{"compound": "Fe3Ge", "space_group": "Pm-3m", "system": "(111) surface, 6.2 Å film", "method": "LDA", "work function [eV]": 4.62}
{"compound": "NbC", "system": "(001) film, about 9 Å thick", "method": "r²SCAN", "work function [eV]": 3.46}
{"compound": "platinum nickel silicide (PtNiSi₂)", "space_group": "Pmn2₁, No. 31", "system": "(100) surface plane, 5.3 Å thick", "method": "PBEsol", "work function [eV]": 4.76}
{"compound": "HfSSnTe₃", "space_group": "Pm, No. 6", "system": "free-standing 2D crystal, 1 layer thick", "method": "LDA+SOC", "remark": "doubtful", "work function [eV]": 5.48}
{"compound": "Ni2MnGa", "system": "(100) film, about 8 Å thick ({110} on the underlying tetragonal axes), with Sc for the outermost Mn", "method": "r²SCAN", "work function [eV]": 3.89}
{"compound": "sodium lead oxide (Na₆PbO₅)", "space_group": "I4mm, No. 107", "system": "(100) surface plane, 3.9 Å thick", "method": "optB88-vdW", "work function [eV]": 3.74}
{"compound": "TaMoN", "space_group": "P4/nmm", "system": "(100) surface, 7.7 Å film", "method": "PBE", "work function [eV]": 3.95}
{"compound": "white tin (Sn)", "system": "(110) surface plane, 16.5 Å thick", "measured": "Sn (I41/amd): work function = 4.42 eV", "method": "PBEsol", "work function [eV]": 4.35}
{"compound": "In", "space_group": "I4/mmm", "system": "(001) surface, 14.0 Å film", "measured": "In (tetragonal, In type, I4/mmm): work function = 4.08 eV", "method": "PBEsol", "work function [eV]": 4.02}
{"compound": "AgIn", "space_group": "P3m1", "system": "(11-20) surface, 9.4 Å film", "method": "rSCAN", "work function [eV]": 4.02}
{"compound": "Mo", "system": "(110) film, about 9 Å thick, with W for the outermost Mo", "method": "PW91", "work function [eV]": 4.97}
{"compound": "theta-NTa", "system": "(112̄0) surface plane, 7.3 Å thick", "measured": "NTa (phase not stated): work function = 4.3 eV (film, approximate, gate metal)", "method": "PBEsol", "work function [eV]": 4.48}